At the LDA level, Nb1 O8 Ta1 Ti1 V1 (Cm) shows an E_form of -2.98 eV per atom. According to SevenNet-l3i5 (machine-learned potential), Ge2 O4 Sn1 Zn1 (Cm) (remark: doubtful: it includes the strain energy of another functional's geometry) has an E_form of -1.05 eV per atom. According to PBE, hafnium silicate (Fmmm) (remark: doubtful: it includes the strain energy of another functional's geometry) has an E_form of -3.02 eV per atom. As measured, HfSiO4 (hafnon (zircon structure), I41/amd) has a formation enthalpy of -2050.6 kJ/mol (298 K, drop solution calorimetry). According to PET-OMat-S+D3(BJ) (machine-learned potential), Hg4Te3Se (P-43m) has an E_form of -0.10 eV per atom. At the LDA level, C1 Na2 O7 Sb1 Sn1 (P2_1/m) (remark: doubtful: it includes the strain energy of another functional's geometry) shows an E_form of -1.73 eV per atom. According to MS2, O6 Pb2 Re1 Zn1 (Fm-3m) (remark: doubtful: it includes the strain energy of another functional's geometry) has an E_form of -1.36 eV per atom. At the PBE+D3(BJ) level, S3 Se1 Ti1 W1 (P3m1) shows an E_form of -1.00 eV per atom. According to MACE-MPA-0 (machine-learned potential), MnP-type platinum monogermanide has an E_form of -0.49 eV per atom. In the lab, it shows a formation enthalpy of -91 kJ/mol (by direct synthesis calorimetry). According to PBEsol, Au1 Co3 In4 (P3m1) has an E_form of 0.27 eV per atom. According to r2SCAN, HfMoCO (P3m1) (remark: doubtful: it includes the strain energy of another functional's geometry) has an E_form of -1.10 eV per atom. According to r2SCAN, HfVO4 (P-4m2) (remark: doubtful: it includes the strain energy of another functional's geometry) has an E_form of -3.09 eV per atom. According to PET-OMat-S (machine-learned potential), N3 Ti2 Zr1 (I4/mmm) has an E_form of -1.74 eV per atom. According to vdW-DF-C09, Heusler ZrCo2Sn has an E_form of -0.41 eV per atom. At the PBE level, silica (I4_1/amd) (remark: doubtful: it includes the strain energy of another functional's geometry) shows an E_form of -2.55 eV per atom. As measured, SiO2 (phase not stated) has a formation enthalpy of -910.9 kJ/mol (298 K). According to PBEsol, As2 Cd4 Se1 (P-6m2) has an E_form of -0.09 eV per atom. At the r2SCAN+rVV10 level, Ge1 Si1 Ti1 (Fdd2) (remark: doubtful: it includes the strain energy of another functional's geometry) shows an E_form of -0.46 eV per atom. At the PBEsol level, La1 Sm1 (P4/mmm) shows an E_form of 0.03 eV per atom. According to SevenNet-l3i5 (machine-learned potential), Cu2RhCoAl4 (P4/mmm) has an E_form of -0.56 eV per atom. At the LDA level, SnGeC3 (Cm) (remark: doubtful: it includes the strain energy of another functional's geometry) shows an E_form of 1.05 eV per atom. At the rev-vdW-DF2 level, InBC (P-6m2) (remark: doubtful: it includes the strain energy of another functional's geometry) shows an E_form of 0.39 eV per atom. At the PBE level, NaHTa2O6 (R3) shows an E_form of -2.22 eV per atom. According to PBE, Al1 As1 In1 Sb1 (R3m) has an E_form of -0.23 eV per atom. At the LDA level, Ga1 In1 Se1 Te1 (P-6m2) (remark: doubtful: it includes the strain energy of another functional's geometry) shows an E_form of -0.39 eV per atom. At the PBEsol level, Ag1 Ge1 N4 Sc2 (P-6m2) shows an E_form of -0.64 eV per atom. At the MACE-MPA-0 (machine-learned potential) level, Al1 C1 Hf1 W1 (R3m) shows an E_form of -0.37 eV per atom. At the PBEsol level, Pb2CuWO6 (I4/m) shows an E_form of -1.45 eV per atom. According to PET-OMAD-S (machine-learned potential), tungsten mononitride (P6_3mc) (starting from the wurtzite structure) has an E_form of -0.24 eV per atom. When WN (δ, WC-type, P-6m2) is measured, the formation enthalpy is -24.5 kJ/mol (298 K). According to PBE, Ir2CoAl (P3m1) (remark: doubtful: it includes the strain energy of another functional's geometry) has an E_form of -0.14 eV per atom. At the PBEsol level, C2 Ge1 Re4 Si1 Y2 (Amm2) shows an E_form of -0.40 eV per atom. At the rVV10 level, Al1 In1 N1 Sb1 (Cm) shows an E_form of -0.19 eV per atom. At the LAK level, Pt5PdGe2Si (Amm2) (remark: doubtful: it includes the strain energy of another functional's geometry) shows an E_form of -0.49 eV per atom. According to LDA, C4 Si3 Zr1 (P3m1) (remark: doubtful: it includes the strain energy of another functional's geometry) has an E_form of -0.07 eV per atom.